formula  space group  system  theory  remark  result  expt.
tetragonal perovskite KNbO3  -  -  PBE  -  density 4.453 g/cm³; average nearest-neighbor distance 2.099 angstrom; length of lattice vector a 3.994 angstrom; c 4.207 angstrom; minimum distance from Nb to any other atom 1.838 angstrom  a = 3.997, c = 4.064 Å (tetragonal, phase above 224 C); KNbO3 (rhombic, Amm2): density = 4.64 g/cm³
PbSiC2  P-4m2  -  MACE-MPA-0 (machine-learned potential)  -  volume 14.5 Å³/atom  -
SrGd2AlP3  Cmce  -  PBE+U  -  ΔH_f -1.03 eV/atom  -
InS  No. 225  on the lattice of InSe  PBEsol  without LO-TO splitting  highest optical phonon frequency at Γ 65 cm^-1  unstrained InS (Pnnm): highest zone-centre phonon = 317.6 cm⁻¹ (single crystal, 300 K, Raman scattering)
fcc Au  -  -  r²SCAN  -  volume 17.6 Å³/atom  volume = 16.96 Å³/atom (diffraction)
ordered Sn0.125Ge0.125Si0.75  No. 111  +2.25% uniaxial strain along [110]  PBE  -  lowest q = 0 optical phonon frequency ν_opt (minus sign if imaginary) 84.64 cm^-1  -
ordered Hf0.25Ti0.75O2  No. 21  +2.25% uniaxial strain along [100], other dimensions held  PBEsol  doubtful  hole conductivity effective mass (directional harmonic mean) 2.365 m0  -
WRh  P4/mmm  -  RPBE  -  volume 15.1 Å³/atom  -